First-principles data

Q: What does r2SCAN+U give for the potassium nickel fluoride K2Ni3F9 [P-3m1]?
A: The largest atomic magnetic moment is 1.60 Bohr magnetons, the magnetization is 0.32 T, the abs((N_↑ − N_↓)/(N_↑ + N_↓)) at EF is 100 % and the energetic preference for ferromagnetism over the lowest-lying alternative ordering is 37 meV per magnetic atom.

Q: What does r2SCAN+rVV10 give for SrBiO2I [P21/m]?
A: The magnetic moment is 0.00 μB per atom.

Q: What does DFT-r2SCAN give for the V-Zn-Ga compound VZn3Ga3 [R-3m]?
A: The theoretical density is 6.96 g/cm^3, the energy relative to competing phases is 8 meV atom⁻¹, the cohesive energy is 2.64 eV atom⁻¹ and the N(EF) is 0.25 per eV per atom.

Task: estimate the r2SCAN+U+V (U and V by linear response) result for the manganese chromium bromide Mn2CrBr6 [Pnnm] (element: Cr).
Answer: r2SCAN+U+V max. site moment 4.58 Bohr magnetons

Task: estimate the DFT-PBEsol result for LaMnSi2 [Cmcm].
Answer: enthalpy of formation -0.63 eV atom⁻¹

Task: estimate the DFT-r2SCAN result for Mn2V2O7 [Fdd2].
Answer: average volume per atom 13.2 Å³ per atom
As measured, Mn2V2O7 (C2/m) has a volume of 12.85 Å³/atom (diffraction).

Q: What does DFT-r2SCAN give for the Pa-Al compound PaAl3 [Pm-3m]?
A: The enthalpy of formation is -0.25 eV atom⁻¹.

Q: What does DFT-HSE06 give for the strontium mercury hafnium oxide SrHgHf2O6 [Imm2]?
A: The calculated minimum direct band gap is 3.13 eV.

Q: What does r2SCAN+rVV10 give for TlClO2 [P-421m]?
A: The average volume per atom is 17.8 Å³ per atom.

Q: What does DFT-r2SCAN give for the calcium hafnium oxide CaHfO3 [R3c]?
A: The magnetic moment is 0.00 μB per atom.

Q: What does r2SCAN+rVV10 give for the cadmium manganese sulfide Cd2Mn3S5 [R3m]?
A: The largest atomic magnetic moment is 4.16 Bohr magnetons, the magnetization is 0.00 T and the energetic preference for ferromagnetism over the lowest-lying alternative ordering is -145.3 meV per magnetic atom.

Q: What does r2SCAN+U give for the manganese tantalum niobium oxide MnTaNbO6 [P42nm]?
A: The magnetic moment is 0.00 μB per atom.

Q: What does DFT-r2SCAN give for the nickel palladium telluride NiPdTe [P4/nmm]?
A: The magnetic moment is 0.00 μB per atom.

Q: What does DFT-r2SCAN give for the copper gallium tin selenide CuGaSnSe4 [I-4]?
A: The ε_elec from r2SCAN is 9.30.

Task: estimate the DFT-PBE result for the Ir-Sn compound IrSn2 [Fm-3m].
Answer: enthalpy of formation -0.27 eV atom⁻¹

Q: What does r2SCAN+U give for the sodium cadmium molybdenum fluoride NaCdMoF6 [P-31c] (remark: the magnetic order is undecided)?
A: The largest atomic magnetic moment is 1.76 Bohr magnetons, the magnetization is 0.00 T and the energetic preference for ferromagnetism over the lowest-lying alternative ordering is 0.0 meV per magnetic atom.